First-principles data

Calculations on pyrochlore Ca2Nb2O7 (ε_biax = +1% in the (110) plane) with DFT (PBEsol) yield a ρ of 4.396 g/cm^3, an average nearest-neighbor distance of 2.052 Å, a smallest first-neighbour distance of calcium of 2.257 Å, a distance from Ca to its farthest first-shell neighbor of 2.269 Å and an ε⊥ (normal to the (110) plane) of -0.563 %. In experiments on unstrained Ca2Nb2O7 (phase not stated), the density is 4.496 g/cm³ (from XRD lattice parameters). With GFN1-xTB (tight binding), we obtain for monoclinic Ti2VMoN4 in Cm, no. 8 an average volume per atom of 8.5 Å³ per atom. Calculations on tetragonal perovskite PbTiO3 (+1.6% (001) biaxial strain, out-of-plane dimension fixed) with DFT (PBE) (remark: doubtful: it relaxed to a cell whose proportions differ from the given one's by over 8%) yield an E_strain of 5.490 meV/atom and an avg. in-plane stress (+ = tension) of 3.745 GPa. Calculations on monoclinic HgZn3S3Te in Cm, no. 8 (under uniaxial strain of +0.75% in the [001] direction) with Stillinger-Weber (force field) yield an average volume per atom of 23.1 Å³ per atom. Calculations on Ti3GaN4 in P3m1 with SevenNet-l3i5 (machine-learned potential) yield an average volume per atom of 12.1 Å³ per atom. Calculations on orthorhombic SrPbTi2O6 in Pmm2, no. 25 (under uniaxial strain of +1.2% in the [010] direction) with DFT (PBE) yield a distance from Ti to its farthest first-shell neighbor of 2.047 Å and an average transverse strain of -0.812 %. Calculations on a two-dimensional crystal of In4TeSe2S with DFT (PBE) yield an average electron effective mass of 0.20 m₀. Calculations on trigonal LaLuO3 in P3m1, no. 156 with WC yield a calculated bandgap energy of 3.98 eV. When LaLuO3 (Pnma) is measured, the optical gap is 5.6 eV (at an unstated temperature, on a single crystal). With DFT (PBEsol), we obtain for tetragonal SiO2 in P42/mnm, no. 136 (in the unit cell of GeO2) a calculated bandgap energy of 2.61 eV. Experiment gives unstrained SiO2 (quartz, P3121) a band gap of 9.0 eV (approximate). Calculations on trigonal Ga2AlN2As in P3m1, no. 156 (under uniaxial strain of +3.6% in the [11-20] direction) with DFT (r2SCAN) yield a D(E) averaged from about 0.2 eV below to about 0.2 eV above EF of 0.127 states/eV per atom. With rigid-ion Morse (force field), we obtain for orthorhombic SnSiO4 in Pmma, no. 51 (at 6 gigapascals) an average volume per atom of 21.2 Å³ per atom. Calculations on orthorhombic CoFe in Amm2, no. 38 (ε_biax = -2.4% in the (100) plane) with DFT (PBEsol) (remark: doubtful) yield an E_strain of 18.10 meV/atom. Calculations on a sheet of NiOCl with DFT (PBEsol) yield a D(E) averaged from about 0.2 eV below to about 0.2 eV above EF of 0.698 states/eV per atom and a spin polarisation in the vicinity of the Fermi level of 24.88 %. With DFT (LDA), we obtain for TaPbSe2 in P-6m2 a D(E) averaged from about 0.2 eV below to about 0.2 eV above EF of 0.368 states/eV per atom and a Fermi velocity averaged over the Fermi surface of 5.099 10⁵ m/s. Calculations on In4P3As in Cm with PBEsol+D3 (remark: doubtful: the gap is so narrow that the bands may be inverted) yield an average electron effective mass of 0.03 m₀. Calculations on a two-dimensional crystal of ZrTe2I2 (in the unit cell of ThTe2I2) with DFT (r2SCAN) yield a CBM depth below vacuum of 4.41 eV. With HSEsol, we obtain for a two-dimensional crystal of In2Sb2SeS2Te3 a calculated bandgap energy of 0.00 eV. Calculations on wurtzite AlAs in P63mc, no. 186 (ε_biax = +1% in the (0001) plane) with revPBE+D3(BJ) yield a calculated bandgap energy of 1.77 eV. Measurements on unstrained AlAs (F-43m) find a band gap of 2.16 eV. Calculations on Ni2Cu3 in I4/mmm (+3% uniaxial strain along [110]) with DFT (PBEsol) yield a length of lattice vector a of 2.507 Å, a lattice constant c of 17.46 Å, a ρ of 9.329 g/cm^3, an average nearest-neighbor distance of 2.451 Å, a smallest first-neighbour distance of copper of 2.449 Å and a distance from Cu to its farthest first-shell neighbor of 2.550 Å. Calculations on tetragonal SnSiTe in P4/nmm, no. 129 (ε_biax = +1.6% in the (001) plane) with rev-vdW-DF2 yield a D(E) averaged from about 0.2 eV below to about 0.2 eV above EF of 0.460 states/eV per atom and an avg. in-plane stress (+ = tension) of 1.562 GPa. With DFT (PBEsol), we obtain for trigonal Cd2PI in P3m1, no. 156 (uniaxial strain ∥ [11-20]: +3%, transverse dimensions constant) an E_strain of 5.021 meV/atom and a tension-positive uniaxial stress of 1.889 GPa. Calculations on 1T-TaSe2 with rev-vdW-DF2 (remark: doubtful: it includes the strain energy of another functional's geometry) yield an energy difference ΔE with respect to the trigonal prismatic 2H phase of 13.33 meV/atom. Calculations on Na2PdC2 in P-3m1 with DFT (r2SCAN) yield a C33 of 359.3 GPa, a C44 of 9.41 GPa, a VRH Poisson's ratio of 0.310, a longitudinal sound velocity vl (polycrystalline) of 4.883 km s⁻¹, a transverse acoustic velocity vT in polycrystalline form of 2.565 km s⁻¹ and a Debye temperature (elastic) of 326.4 K. Calculations on orthorhombic Sn2SbVO6 in Amm2, no. 38 with AM05 yield a calculated lowest direct bandgap of 1.253 eV.